rhombohedral BaIrF6 (No. 166)
functional: SevenNet-0 (machine-learned potential)
average volume per atom: 16 Å³/atom
experiment: BaIrF6 (R-3): volume 14.38 Å³/atom (293 K, diffraction)

orthorhombic Zn3Al (No. 65)
functional: PET-MAD-S 1.6 (machine-learned potential)
average volume per atom: 15 Å³/atom

orthorhombic Hf2N2S (No. 71)
functional: r2SCAN
average volume per atom: 16 Å³/atom

rhombohedral CsBaN3O6 (No. 146)
functional: PBEsol
average volume per atom: 19 Å³/atom

trigonal Cs6OS2 (No. 164)
functional: PBEsol
average volume per atom: 35 Å³/atom

cubic MgMo2O4 (No. 227), at a pressure of 12 GPa
functional: r2SCAN
average volume per atom: 11 Å³/atom

tetragonal Ti2CuGe (No. 123), biaxial ε_∥ = -0.5%, (001) plane
functional: HSEsol
average volume per atom: 14 Å³/atom

cubic Zr4AlN3 (No. 221)
functional: MACE-MPA-0 (machine-learned potential)
average volume per atom: 14 Å³/atom